DFT results

Ga$_{2}$AlBP$_{4}$ (R3m) | DFT (LDA) | ΔE$_{f}$: -0.3 eV per atom
Y$_{3}$Si$_{2}$Cl (P$\bar{3}$m1) | PET-OMAD-S (machine-learned potential) | volume per atom: 24 Å3/atom
CoSi (cobalt monosilicide) (P6$_{3}$/mmc) | rSCAN (remark: doubtful: it includes the strain energy of another functional's geometry) | total-energy difference E − E_P213: 253.4 meV atom⁻¹
SnSb$_{2}$P$_{2}$I$_{2}$ (R3m) | DFT-PBE | a: 3.944 angstrom | length of lattice vector c: 45.23 angstrom | mass density: 5.544 g cm⁻³ | ⟨d$_{NN}$⟩: 2.889 angstrom
LiMg$_{6}$MnO$_{8}$ (P4/mmm) | DFT (LDA) | net magnetization: 0.2 μ_B/atom
Hf$_{5}$NbN$_{6}$ (P$\bar{3}$m1) | MACE-MPA-0 (machine-learned potential) | volume per atom: 12 Å3/atom
ordered Sn$_{0.5}$Ge$_{0.5}$Se$_{2}$, 2D sheet, isotropic in-plane strain of +1.2% | DFT-PBEsol (remark: doubtful: the gap is so narrow that the bands may be inverted) | harmonic mean of the directional hole effective masses: 0.359 m_0
ZrTiCrC (P-6m2), on the lattice of ZrTiMoC | DFT-PBEsol | ⟨d$_{NN}$⟩: 2.347 angstrom | average nearest-neighbor distance at the 12-coordinate Cr site: 2.981 angstrom
MgAg6 (I4/mmm) | EAM (force field) | volume per atom: 18 Å3/atom
ordered PbS$_{0.5}$Se$_{0.5}$, 2D sheet, uniaxial strain ε$_{xx}$ = +1%, x ∥ shortest lattice vector | HSEsol (remark: doubtful) | ionization potential: 4.7 eV
SrHfO$_{3}$ (strontium hafnate) (P4/mbm), (110) biaxial strain, ε$_{∥}$ = -4.5%, ε$_{⊥}$ = 0 | PBE0@PBE | theoretical lowest direct bandgap: 6.184 eV; vs measured: SrHfO3 (Pnma): band gap = 6.1 eV (film, spectroscopic ellipsometry)
Ti$_{2}$VMoS$_{8}$ (P3m1) | DFT-PBE (remark: doubtful: it includes the strain energy of another functional's geometry) | ΔE$_{f}$: -1.0 eV per atom